Calculated properties

[DFT-PBE] monoclinic NaFeO2 (space group C2/m, monoclinic), -1.5% biaxial strain in the (001) plane: V/N = 11 Å3/atom [experiment: unstrained NaFeO2 (Pna21): volume = 13.60 Å³/atom (diffraction)]
[optB88-vdW] trigonal HfZrCN (space group P3m1, trigonal), +2.4% uniaxial strain along [1-100]: V/N = 12 Å3/atom
[DFT-PBEsol] monoclinic PtCuAl2 (space group P2/m, monoclinic), +3% biaxial strain in the (001) plane: V/N = 15 Å3/atom
[DFT-PBE] rhombohedral RuCo (space group R-3m, rhombohedral) (remark: not the ground state): V/N = 12 Å3/atom
[DFT-PBE] TaNbN2 (space group C2/m): V/N = 11 Å3/atom
[AM05] cubic WSe3 (space group Pm-3m, cubic): V/N = 29 Å3/atom
[DFT-r2SCAN] C54-TiSi2, +1.5% biaxial strain in the (010) plane: V/N = 14 Å3/atom [experiment: unstrained TiSi2 (Fddd): volume = 14.14 Å³/atom (diffraction)]
[DFT (LDA)] trigonal InGaPAs (space group P3m1, trigonal): V/N = 24 Å3/atom
[DFT-PBEsol] orthorhombic Cd3SeTe2 (space group Imm2, orthorhombic), +0.75% biaxial strain in the (010) plane: V/N = 32 Å3/atom
[DFT-PBEsol] CsCl-type PdAl, -0.5% biaxial strain in the (110) plane: V/N = 14 Å3/atom
[PET-OMat-S (machine-learned potential)] hexagonal MnGa2SiO6 (space group P-6m2, hexagonal), at 9 GPa: V/N = 10 Å3/atom
[PET-OMat-S (machine-learned potential)] rhombohedral Y2ScAlN4 (space group R-3m, rhombohedral): V/N = 12 Å3/atom